Simulation summary

With DFT (PBEsol), we obtain for monoclinic Zn₃Be₃S₄Se₂ (space group #8) (+0.5% uniaxial strain parallel to [001]) a calculated E_g^dir of 2.689 eV.
With PET-OMat-S (machine-learned potential), we obtain for Fe4Co5Pt (space group Cmmm) (+0.5% uniaxial strain along [001]) an E_strained − E_unstrained of 0.129 meV per atom and an applied uniaxial stress (σ > 0 for tension) of 0.692 GPa.
When unstrained PbBr2 (Pnma) is measured, the band gap is 4.23 eV (from exciton spectrum). With hybrid DFT (HSE06), we obtain for orthorhombic PbBr₂ (plumbous bromide) (space group #64) (+0.5% biaxial strain parallel to (001)) a calculated E_g^dir of 3.310 eV.
Calculations on trigonal Sn₄TaS₁₀ (space group #164) (+0.8% uniaxial strain parallel to [1-100]) with DFT-LDA yield a density of states within about 0.4 eV of the Fermi energy of 0.175 states/eV per atom.
Calculations on rhombohedral Mn₂OSe (space group #166) (pressure: 5 GPa) with DFT (PBEsol) yield a density of states within about 0.2 eV of the Fermi energy of 0.460 states/eV per atom, an average Fermi velocity of 3.457 10⁵ m/s, a spin polarization around the Fermi energy of -13.09 % and a maximum site-projected spin moment of 3.396 Bohr magnetons.
With HSEsol, we obtain for rhombohedral BiAlO3 (space group R3c) (-1.2% uniaxial strain along [0001]) a calculated E_g^dir of 4.008 eV.
When Cu2FeSnSe4 (I-42m) is measured, the band gap is 1.1 eV (film, optical transmission). With DFT (PBE), we obtain for stannite-type copper iron tin selenide a calculated VBM–CBM gap of 0.00 eV.
With PET-OMAD-S (machine-learned potential), we obtain for Co9S8 (space group Fm-3m) (+2% biaxial strain in the (001) plane) an E_strained − E_unstrained of 8.562 meV per atom and an average in-plane stress (σ_xx + σ_yy)/2 (tensile > 0) of 5.032 GPa.
Calculations on BaCaSb4 (space group Pm) (-1% biaxial strain in the (100) plane) with PW91 yield a density of states within about 0.2 eV of the Fermi energy of 0.250 states/eV per atom.
Measurements on IrSn2 (Fm-3m) at ambient pressure find a volume of 21.22 Å³/atom (diffraction). Calculations on IrSn2 (space group Fm-3m) (at 1 GPa) with optB88-vdW yield a V/N of 22.1 A^3/atom.
Calculations on MgZnO2 (space group P-6m2) (-0.5% biaxial strain in the (10-10) plane) with WC yield an E_strained − E_unstrained of 0.245 meV per atom and an average in-plane stress (σ_xx + σ_yy)/2 (tensile > 0) of -0.694 GPa.
With DFT (PBEsol), we obtain for hcp titanium (+1% biaxial strain parallel to (0001)) a wavenumber of the lowest-lying optical phonon at the Brillouin zone centre (negative if imaginary) of 125.8 cm-1.
Experiment gives GaAs (F-43m) a Knoop hardness of 750 kgf/mm² (300 K), a longitudinal speed of sound of 5.12 km/s, a transverse speed of sound of 3.35 km/s (300 K) and a Debye temperature of 360 K (300 K). With PET-OMat-S (machine-learned potential), we obtain for ZB gallium monoarsenide a calculated Vickers hardness (empirical relation) of 5.762 GPa, a polycrystalline longitudinal sound velocity of 4.670 km/s, a v_t (polycrystal) of 2.752 km/s and an elastic Debye temperature θ_D of 315.5 K.
Calculations on tetragonal NbZrPb₂O₆ (space group #99) with DFT (PBEsol) yield a density of states within about 0.2 eV of the Fermi energy of 0.278 states/eV per atom and a total-energy difference E − E_Fm-3m of -3.43 meV per atom.
Calculations on a 2D sheet of GeSb₂Se₂Te₂ (uniaxial ΔL/L_0 = -1% along the in-plane direction orthogonal to a shortest lattice vector) with DFT (r2SCAN) (remark: doubtful: the k-points may have missed a band edge, or a crossing of bands) yield an E_vac − E_CBM of 3.88 eV.
With DFT (PBEsol), we obtain for a 2D sheet of ordered VS₁.₅Se₀.₅ (remark: doubtful) a work function Φ of 5.69 eV.
With MACE-MPA-0+D3(BJ) (machine-learned potential), we obtain for monoclinic ZrHgY₂O₆ (space group #14) a wavenumber of the lowest-lying optical phonon at the Brillouin zone centre (negative if imaginary) of 50.57 cm-1.
With HSE06@PBE, we obtain for tetragonal Ge₂SiN₄ (space group #122) (uniaxial strain ∥ [100]: +3%, transverse dimensions constant) a calculated E_g^dir of 3.480 eV.
With PW91, we obtain for a 2D sheet of TiHfS₂Se₂ (+0.5% uniaxial strain along the shortest lattice vector) an E_vac − E_CBM of 5.45 eV.
Calculations on rhombohedral TiMg₂GeO₆ (space group #146) (-1% biaxial strain parallel to (0001)) with DFT-LDA yield a calculated E_g^dir of 3.382 eV.
In experiments on Cr3C2 (Pnma), a = 5.553 Å (on the paper's own axes) and the density is 6.68 g/cm³ (288 to 298 K). With DFT (PBE), we obtain for orthorhombic Cr₃C₂ (trichromium dicarbide) (space group #62) a unit-cell edge length a of 5.480 angstrom, a b of 2.788 angstrom, a length of lattice vector c of 11.46 angstrom, a density of 6.827 g/cc and an average nearest-neighbor distance of 2.010 angstrom.
Calculations on a 2D sheet of GeSb₂SeTe₃ with DFT (r2SCAN) (remark: doubtful) yield an ionization potential (IP) of 5.07 eV.
Calculations on orthorhombic WZn₃N₄ (space group #26) with MACE-MPA-0 (machine-learned potential) yield a bulk modulus B of 99 GPa.
With BLYP, we obtain for hexagonal ordered NiP₀.₅As₀.₅ (space group #187) (+2% biaxial strain parallel to (0001)) a density of states within about 0.2 eV of the Fermi energy of 0.657 states/eV per atom, an E_strained − E_unstrained of 6.559 meV per atom and an average in-plane stress (σ_xx + σ_yy)/2 (tensile > 0) of 3.529 GPa.
With RPBE+D3, we obtain for defect chalcopyrite Al₂CdTe₄ (-3% biaxial strain parallel to (001)) a hole effective mass m_h* harmonically averaged over directions of 0.281 m₀.
Calculations on In3Al3P2Sb4 (space group P3m1) (at 2 GPa) with DFT (r2SCAN) (remark: doubtful: the gap is so narrow that the bands may be crossed or inverted) yield a calculated VBM–CBM gap of 0.05 eV.
With DFT-LDA, we obtain for cubic ordered Mg₀.₇₅Zn₀.₂₅O (space group #221) (pressure: 5 GPa) (remark: without LO-TO splitting) an ω_max(Γ) of 551 cm-1.
When unstrained HfO2 (phase not stated) is measured, the density is 10.2 g/cm³. With DFT (PBEsol), we obtain for tetragonal HfO₂ (hafnium(IV) oxide) (space group #137) (+2.4% uniaxial strain parallel to [001]) a unit-cell edge length a of 3.556 angstrom, a length of lattice vector c of 5.268 angstrom, a density of 10.49 g/cc, an average nearest-neighbor distance of 2.057 angstrom, a shortest Hf–neighbor distance in the first coordination shell of 2.057 angstrom and a distance from hafnium to the furthest atom in its first coordination sphere of 2.057 angstrom.
Calculations on tetragonal Ni₂SrGe₂ (space group #139) (+2% uniaxial strain parallel to [001]) with PET-OMat-S (machine-learned potential) yield a V/N of 18.2 A^3/atom.
Calculations on a 2D sheet of ordered AlSe₀.₅S₀.₅ (in-plane ε_xx = ε_yy = +3%) with DFT (PBEsol) yield an average nearest-neighbor distance of 2.377 angstrom, a height difference Δz between the highest and lowest atoms of 4.908 angstrom, a shortest Se–neighbor distance in the first coordination shell of 2.464 angstrom and a distance from selenium to the furthest atom in its first coordination sphere of 2.477 angstrom.
As measured, LaS (Fm-3m) has a volume of 24.24 Å³/atom (diffraction). With DFT (PBEsol), we obtain for rock-salt lanthanum monosulphide (space group #225) a V/N of 24.5 A^3/atom.
With PBE+U, we obtain for monoclinic CrV₂TlF₁₁ (space group #12) a net magnetization of 0.10 Bohr magnetons per atom.